According to LDA, Sc2MgN in P63/mmc, No. 194 has a heat of formation of -1.16 eV atom⁻¹. According to r2SCAN, the (11-20) surface plane of PdBi in P63/mmc, No. 194 has a surface energy per unit area of 0.75 J m-2. According to r2SCAN, BiTi2O6 in P-31m, No. 162 has a G of 31 GPa and an elastic modulus of 87 GPa. At the r2SCAN level, a sulfur interstitial defect in Ca2GdO3 in P-3m1, No. 164 (remark: with one O atom pushed out of its site, with the framework broken) shows an Eb of one added S atom of 1.14 eV. At the r2SCAN+U level, CaMgTi2O6 in R3, No. 146 shows a theoretical direct band gap of 3.84 eV. At the r2SCAN level, the (123) surface plane of Sc3Rh2Ga9 in Immm, No. 71 shows a work function Φ of 4.33 eV. According to r2SCAN, tetragonal BiOCl in P4/nmm has a theoretical energy gap of 2.99 eV. Experiment gives it a band gap of 3.23 eV (powder, diffuse reflectance). According to r2SCAN+rVV10, the (0001) surface plane of rhombohedral MoS2 has a χ (semilocal DFT) of 4.41 eV and a semilocal ionization energy of 5.21 eV. Experiment gives MoS2 (2H monolayer, P63/mmc) an ionisation energy of 6.02 eV (monolayer, UPS). Experiment gives MoS2 (P63/mmc) an electron affinity of 4 eV. At the HSE06 level, Li2CaGeSe4 in I-42m shows a theoretical direct band gap of 2.11 eV and a bandgap calculated with spin–orbit coupling (SOC) of 2.10 eV. At the LDA level, ordered Hg0.8Cd0.2Se in I-4m2, No. 119 shows a magnetic moment of 0.00 μB per atom. According to r2SCAN, the (010) surface plane of Lu3BC3 in Cmcm, No. 63 has a surface energy per unit area of 1.29 J m-2. According to r2SCAN+rVV10, the (130) surface plane of V3C2 in Cmcm, No. 63 has a work function Φ of 4.31 eV. According to PBEsol, La3Si in Pnma, No. 62 has a heat of formation of -0.40 eV atom⁻¹. According to r2SCAN, Ir2BeSi in Fm-3m, No. 225 has a G of 120 GPa and an elastic modulus of 317 GPa. At the DD-r2SCANH with spin-orbit coupling level, Bi6MoO12 in R-3 shows a theoretical energy gap of 2.73 eV. At the r2SCANh level, Y12Bi3PaO28 in C2/m, No. 12 shows a theoretical energy gap of 3.07 eV.